First-principles data

Crystal, Space group, System, Method, Remark, Result, expt.
tetragonal SrCaTi2N4, #99, -, r²SCAN+D3(BJ)-ATM, -, heat of formation -1.67 eV/atom, -
Mg2Hf2AsP3, Pm, at 6 GPa, HSE, -, volume 18.1 Å^3/atom, -
WAl, Cmcm, -, GGA-PBEsol, -, ρ_calc 11.65 g cm⁻³; mean distance to the closest neighbouring atom 2.595 angstrom; lattice parameter a 2.691 angstrom; unit-cell edge length b 10.17 angstrom; lattice parameter c 4.395 angstrom; mean distance between the aluminum site and the 2 closest atoms 2.571 angstrom, -
Ga3Al3P2As4, P3m1, -, LDA, -, theoretical band gap 0.92 eV, -
GeSi5C2, Pmm2, +1.2% uniaxial strain along [100], HISS, doubtful, theoretical band gap 0.55 eV, -
Zn3Cu, Pmmm, -, HSE, doubtful: it relaxed to a cell whose proportions differ from the given one's by over 8%, DOS near EF (about ±0.2 eV) 0.201 states/eV per atom; ⟨vF⟩ 12.54 10⁵ m/s, -
hexagonal LiCl, #194, -, r²SCAN, -, average high-frequency dielectric constant 2.483; orientationally averaged refractive index in the long-wavelength limit 1.576; optical birefringence (extraordinary minus ordinary) 0.049, "LiCl (Fm-3m): refractive index 1.662 (at 589.3 nm, immersion method); LiCl (NaCl structure, Fm-3m): electronic permittivity 2.75 (290 K)"
tetragonal LaBiO2S, #107, -, r²SCAN, -, directionally averaged hole effective mass (harmonic mean) 1.628 m_0, -